| Crystal | Space group | Functional | Remark | Result | measured |
|---|---|---|---|---|---|
| orthorhombic ZnRuF₇ | Cmmm | r2SCAN+rVV10 | the magnetic order is undecided | largest atomic moment 0.87 μB; magnetisation 0.16 T; size of the spin polarisation at Fermi level 54 %; lead of parallel spins over the best other order 1 meV per magnetic atom | - |
| low-temperature V₃O₅ | - | r2SCAN+U | - | largest atomic moment 1.53 μB; magnetisation 0.71 T; lead of parallel spins over the best other order 9 meV per magnetic atom | ordered moment 1.05 μB (for V, 1.5 K, neutron powder diffraction) |
| Na2YBe2Ni7Al12O36 | Pm | DFT-r2SCAN | the magnetic order is undecided | largest atomic moment 1.97 μB; magnetisation 0.06 T; lead of parallel spins over the best other order 0.0 meV per magnetic atom | - |
| orthorhombic Ti₁₁CrAl₄ | Amm2 | DFT-r2SCAN | - | largest atomic moment 3.13 μB; magnetisation 0.00 T; size of the spin polarisation at Fermi level 0.00 %; lead of parallel spins over the best other order -80.3 meV per magnetic atom | - |
| NiPd5Te | P4/mmm | DFT-r2SCAN | - | largest atomic moment 1.39 μB; magnetisation 0.00 T; size of the spin polarisation at Fermi level 18 %; lead of parallel spins over the best other order -8 meV per magnetic atom | - |
| tetragonal Mn₂NiCu₅ | P4/mmm | DFT-r2SCAN | - | largest atomic moment 3.79 μB; magnetisation 0.00 T; size of the spin polarisation at Fermi level 0.00 %; lead of parallel spins over the best other order -27 meV per magnetic atom | - |
| tetragonal CaCoGe | P4/nmm | DFT-r2SCAN | - | largest atomic moment 1.29 μB; magnetisation 0.00 T; size of the spin polarisation at Fermi level 0.00 %; lead of parallel spins over the best other order -53 meV per magnetic atom | - |
| triclinic CuB₂O₄ | P1̄ | r2SCAN+U | - | largest atomic moment 0.73 μB; magnetisation 0.00 T; lead of parallel spins over the best other order -8 meV per magnetic atom | - |
| FeGe2 | I4/mcm | OFR2 | - | largest atomic moment 1.59 μB; magnetisation 0.00 T; size of the spin polarisation at Fermi level 0.00 %; lead of parallel spins over the best other order -27 meV per magnetic atom | ordered moment 1.2 μB (for Fe) |
| tetragonal ThCoSn | P4/nmm | DFT-r2SCAN | - | largest atomic moment 1.39 μB; magnetisation 0.21 T; size of the spin polarisation at Fermi level 2 %; lead of parallel spins over the best other order 22 meV per magnetic atom | - |
| orthorhombic Ti₂NiB₂ | Cmmm | DFT-r2SCAN | the magnetic order is undecided | largest atomic moment 0.22 μB; magnetisation 0.00 T; size of the spin polarisation at Fermi level 0.00 %; lead of parallel spins over the best other order -2 meV per magnetic atom | - |
| monoclinic SrCoMnN₂ | C2 | DFT-r2SCAN | - | largest atomic moment 2.56 μB; magnetisation 0.00 T | - |
| CuMgCrTe3 | P3m1 | r2SCAN+rVV10 | the magnetic order is undecided | largest atomic moment 3.61 μB; size of the spin polarisation at Fermi level 58 % | - |
| orthorhombic Mn₁₁CoGe₄ | Pmm2 | DFT-r2SCAN | - | largest atomic moment 3.74 μB; magnetisation 0.94 T; size of the spin polarisation at Fermi level 27 %; lead of parallel spins over the best other order -78 meV per magnetic atom | - |
| monoclinic Ca₃Co₂O₅ | C2/m | r2SCAN+U | - | largest atomic moment 2.64 μB; magnetisation 0.00 T; lead of parallel spins over the best other order -8 meV per magnetic atom | - |
| trigonal HfMnZn₂ | P3m1 | DFT-r2SCAN | the magnetic order is undecided | largest atomic moment 3.16 μB; magnetisation 0.10 T; size of the spin polarisation at Fermi level 1 %; lead of parallel spins over the best other order -71 meV per magnetic atom | - |
| orthorhombic ZrTiO₃ | Pbca | r2SCAN+U | - | largest atomic moment 0.76 μB; magnetisation 0.00 T; lead of parallel spins over the best other order -27 meV per magnetic atom | - |
| monoclinic SnIrO₄ | P2₁/c | r2SCAN+rVV10 | - | largest atomic moment 0.19 μB; magnetisation 0.00 T; size of the spin polarisation at Fermi level 0.00 %; lead of parallel spins over the best other order -5 meV per magnetic atom | - |
| tetragonal Ti₅Co₂Pd₁₃ | P4/m | DFT-r2SCAN | - | largest atomic moment 1.56 μB; magnetisation 0.04 T; size of the spin polarisation at Fermi level 81 %; lead of parallel spins over the best other order 34 meV per magnetic atom | - |
| monoclinic Mn₃PdP₄ | P2₁/m | DFT-r2SCAN | - | largest atomic moment 2.35 μB; magnetisation 0.00 T; size of the spin polarisation at Fermi level 0.00 %; lead of parallel spins over the best other order -36 meV per magnetic atom | - |
| orthorhombic SrV₃NSe₄ | Pmmn | DFT-r2SCAN | - | largest atomic moment 1.56 μB; magnetisation 0.00 T; lead of parallel spins over the best other order -20 meV per magnetic atom | - |
| Cs4MnFe3O8 | P21212 | DFT-HSE06 | - | largest atomic moment 3.73 μB; magnetisation 0.00 T; lead of parallel spins over the best other order -241 meV per magnetic atom | - |
| trigonal Fe₂Ge₂O₃Cl₈ | P3̄ | r2SCAN+U+rVV10 | - | largest atomic moment 3.54 μB; magnetisation 0.00 T; lead of parallel spins over the best other order -388 meV per magnetic atom | - |
| triclinic LaMnHfO₅ | P1 | r2SCAN+U | - | largest atomic moment 3.36 μB; magnetisation 0.00 T; lead of parallel spins over the best other order -12 meV per magnetic atom | - |
| triclinic LiMnMoO₄F | P1̄ | DFT-r2SCAN | - | largest atomic moment 4.13 μB; magnetisation 0.00 T; lead of parallel spins over the best other order -22 meV per magnetic atom | - |
| monoclinic PtVSbS₆ | P2/m | r2SCAN+rVV10 | - | largest atomic moment 1.53 μB; magnetisation 0.00 T; lead of parallel spins over the best other order -76 meV per magnetic atom | - |
| monoclinic Y₂Co₂Se₅ | C2/m | r2SCAN+rVV10 | - | largest atomic moment 2.25 μB; magnetisation 0.00 T; size of the spin polarisation at Fermi level 0.00 %; lead of parallel spins over the best other order -127 meV per magnetic atom | - |
| hexagonal Ti₂InN | P6₃/mmc | DFT-HSE06 | - | largest atomic moment 0.11 μB; magnetisation 0.07 T | - |
| monoclinic BaMnSc₂S₅ | P2₁/m | DFT-r2SCAN | - | largest atomic moment 4.06 μB; magnetisation 0.00 T; lead of parallel spins over the best other order -50 meV per magnetic atom | - |
| orthorhombic Fe₃GaO₆ | Pna2₁ | r2SCAN+U | - | largest atomic moment 3.91 μB; magnetisation 0.55 T; lead of parallel spins over the best other order -172 meV per magnetic atom | - |
| ZrB8 | I4/mmm | DFT-r2SCAN | the magnetic order is undecided | largest atomic moment 0.48 μB; magnetisation 0.03 T; size of the spin polarisation at Fermi level 42 %; lead of parallel spins over the best other order -25 meV per magnetic atom | - |
| ZrNbMn2FeZn | C2/m | DFT-r2SCAN | - | largest atomic moment 3.16 μB; magnetisation 0.00 T; size of the spin polarisation at Fermi level 0.00 %; lead of parallel spins over the best other order -70.9 meV per magnetic atom | - |